DFT results

At the r2SCAN level, tetragonal hafnium tantalum oxide HfTaO4 [P4/nmm] shows a volume of 10.5 Å³ per atom.

At the r²SCAN+rVV10 level, triclinic WOBr2I2 [P1] shows a volume of 29.0 Å³ per atom.

At the r2SCAN level, rhombohedral HfZr4CN4 [R3m] shows a volume of 12.2 Å³ per atom.

According to PBEsol, Sr4Ga6O12S [I-43m] has a volume of 18.5 Å³ per atom.

According to PBEsol, trigonal intermetallic CuNi4Al5 [P3m1] (at 2 GPa) has a volume of 12.5 Å³ per atom.

Measurements on BaSn (Cmcm) find a volume of 38.53 Å³/atom (diffraction). At the MACE-MPA-0 (machine-learned potential) level, hexagonal intermetallic BaSn [P63/mmc] shows a volume of 43.5 Å³ per atom.

According to PET-OMAD-S (machine-learned potential), monoclinic Y2Ge2Te7 [C2/m] has a volume of 34.3 Å³ per atom.

According to r2SCAN, hexagonal intermetallic Fe6GaSn [P-6m2] has a volume of 13.2 Å³ per atom.

At the r2SCAN level, trigonal lanthanum lutetium aluminum oxide LaLuAl2O6 [P-3m1] shows a volume of 12.4 Å³ per atom.

At the OFR2 level, tetragonal intermetallic Hf2TiRu [P4/mmm] (ε_biax = -0.75% in the (001) plane) shows a volume of 17.8 Å³ per atom.

At the r2SCAN level, orthorhombic intermetallic Mn2Ni3Au3 [Pmmm] shows a volume of 14.0 Å³ per atom.

As measured, MgVO3 (Cmmm) has a volume of 13.88 Å³/atom (diffraction). At the PBEsol level, MgVO3 [R-3] (no spin) shows a volume of 9.8 Å³ per atom.

At the r2SCAN level, MnFeCo4Ga2 [R3m] (+3.6% biaxial strain in the (11-20) plane) shows a volume of 12.1 Å³ per atom.

At the r2SCAN level, BiTlF6 [Fm-3m] shows a volume of 21.6 Å³ per atom.

At the CHGNet 0.3.0 (machine-learned potential) level, rhombohedral GeTeF6 [R-3] (at 5 GPa) shows a volume of 13.8 Å³ per atom.

At the r²SCAN+D3(BJ) level, trigonal ordered SnS0.2SeTe0.8 [P3m1] shows a volume of 28.4 Å³ per atom.

At the r2SCAN level, Pb4SnSe5 [R-3m] shows a volume of 29.1 Å³ per atom.

According to SevenNet-l3i5 (machine-learned potential), trigonal lead mercury sulfide PbHgS2 [P3m1] (at 2 GPa) has a volume of 29.8 Å³ per atom.

At the HSE06 level, tetragonal titanium iridium nickel boride Ti2Ir4Ni2B [I4/mmm] shows a volume of 12.7 Å³ per atom.

According to r2SCAN, NaHg2GaS4 [I-42m] (+1.5% biaxial strain in the (001) plane) has a volume of 24.5 Å³ per atom.

Measurements on unstrained Rb2FeF5 (Pnma) find a volume of 16.48 Å³/atom (diffraction). At the PBEsol level, Rb2FeF5 [P4/mmm] (-3% uniaxial strain along [001]) shows a volume of 18.7 Å³ per atom.

According to r²SCAN-L, hexagonal V4GaC2As [P-6m2] has a volume of 11.9 Å³ per atom.

According to r2SCAN, cubic intermetallic TiMoMn4 [F-43m] has a volume of 12.3 Å³ per atom.

At the PET-OMat-S (machine-learned potential) level, Cr3Al4 [I4/mmm] (-2.4% biaxial strain in the (001) plane) shows a volume of 13.3 Å³ per atom.

At the MACE-MPA-0 (machine-learned potential) level, monoclinic intermetallic NiCu9 [Cm] (-1% axial strain in the [001] direction) shows a volume of 11.9 Å³ per atom.

At the rev-vdW-DF2 level, trigonal zirconium titanium selenide ZrTi2Se6 [P-31m] shows a volume of 22.7 Å³ per atom.

Experimentally, ZnO (P63mc) has a volume of 11.80 Å³/atom (diffraction). According to r2SCAN, ZnO [Pm-3m] has a volume of 9.3 Å³ per atom.

At the SevenNet-0 (machine-learned potential) level, Cu3Pd3In2SnSb [Pm] shows a volume of 18.4 Å³ per atom.

At the r2SCAN level, rhombohedral potassium scandium indium bromide KScIn2Br6 [R3] (R3 atomic arrangement with 70% mixed pairs) shows a volume of 35.8 Å³ per atom.

At the PBEsol level, rhombohedral intermetallic Ca2Co3Ag [R-3m] shows a volume of 16.3 Å³ per atom.

According to PET-OMAD-S (machine-learned potential), rhombohedral Pb3CdS2Se2 [R3m] (ε_biax = -2.25% in the (11-20) plane) has a volume of 24.9 Å³ per atom.

At the PBEsol level, rhombohedral copper vanadium fluoride CuVF6 [R-3] shows a volume of 12.1 Å³ per atom.